Formula  Symmetry  Case  Method  Remark  Result  experimental value
SnGe2Si3N8  Pm  -  SevenNet-0 (machine-learned potential)  -  atomic volume 12 Å3/atom  -
HfTaMoC3  P-3m1  P-3m1 configuration, 33% heteroatomic pairs  PBEsol  -  density of states N(E) averaged over approximately E_F ± 0.4 eV 0.329 states/eV per atom; energy per atom referenced to the P3m1 atomic arrangement -7.870 meV/atom  -
ZnAl2Te4  -  2D form  RPBE  doubtful  work function 3.5 eV  -
LuY  Pm-3m  -  PBEsol  -  ρ 7.415 g/cm^3; average nearest-neighbor distance ⟨d_NN⟩ 3.373 Å; a 3.895 Å; smallest separation between any lutetium atom and another atom 3.373 Å  -
Ba2CuSe3  P-6  -  r2SCAN  -  ΔE_f -1.2 eV atom⁻¹  -
WMo2VS8  Pmm2  -  GFN1-xTB (tight binding)  -  density of states N(E) averaged over approximately E_F ± 0.4 eV 0.440 states/eV per atom  -
BaLuAl4Ge4  P2/m  -  r2SCAN  doubtful: it includes the strain energy of another functional's geometry  ΔE_f -0.4 eV atom⁻¹  -
BSb  -  2D form  RPBE  -  softest optical mode frequency at q = 0 (negative if unstable) 61.10 1/cm  -
face-centered tetragonal In  -  -  r2SCAN+SOC  -  c44 8.93 GPa  C44 6.55 GPa (single crystal, 293 K)
InGaSSe  -  2D form  PBE0@PBE  -  calculated band gap 3.1 eV  -
HfTa2C3  P-3m1  -  rev-vdW-DF2  -  atomic volume 11 Å3/atom  -
TaAl2  P6222  at 12 GPa  PBEsol  -  relative change in volume ΔV/V_0 -7.355 %  -
Ge3SiO8  P2/m  -  PBE  -  a 4.417 Å; b 2.854 Å; unit-cell parameter c 8.859 Å; ρ 5.560 g/cm^3; average nearest-neighbor distance ⟨d_NN⟩ 1.854 Å  -
YScInN3  Pm  -  PBE  doubtful  directional harmonic mean hole mass ⟨1/m_h*⟩⁻¹ 0.659 m_0  -
ScInN2  P-3m1  uniaxial strain ∥ [0001]: +1.2%  PET-MAD-S 1.6 (machine-learned potential)  -  elastic strain energy 1.990 meV/atom; σ (uniaxial, tension positive) 4.356 GPa  -
rock-salt SiC  -  uniaxial strain ∥ [111]: +2.4%  GFN1-xTB (tight binding)  -  elastic strain energy 8.727 meV/atom; σ (uniaxial, tension positive) 12.48 GPa  -
NaPbAs  P4_2/mmc  -  r2SCAN  -  atomic volume 31 Å3/atom  -
MgCu4S5  R3m  -  PBE  -  density of states N(E) averaged over approximately E_F ± 0.2 eV 0.803 states/eV per atom  -
Ge2STe  Cm  biaxial ε_∥ = -3%, (100) plane  PBEsol  -  atomic volume 22 Å3/atom  -
Pt4SiGe3  Pm  -  r2SCAN  -  density of states N(E) averaged over approximately E_F ± 0.2 eV 0.233 states/eV per atom  -
CoMnV2O7  C2  uniaxial strain ∥ [010]: -3%  PBEsol  -  a 6.270 Å; b 8.200 Å; unit-cell parameter c 5.085 Å; ρ 4.272 g/cm^3; average nearest-neighbor distance ⟨d_NN⟩ 1.769 Å; d_min(O–first shell) 1.668 Å  -
perovskite-type RbNbO3  Amm2  +1% biaxial strain in the (001) plane  PBEsol  -  atomic volume 14 Å3/atom  unstrained RbNbO3 (Amm2): volume 13.63 Å³/atom (300 K, diffraction)
RuAg2Co3  P3m1  -  PBE  -  magnetic moment 0.8 μB per atom  -
GeSb2Te4  R3m  -  r2SCANh  doubtful: the step to a band edge, which was taken from another method's bands, may not hold here  calculated minimum direct band gap 0.338 eV  -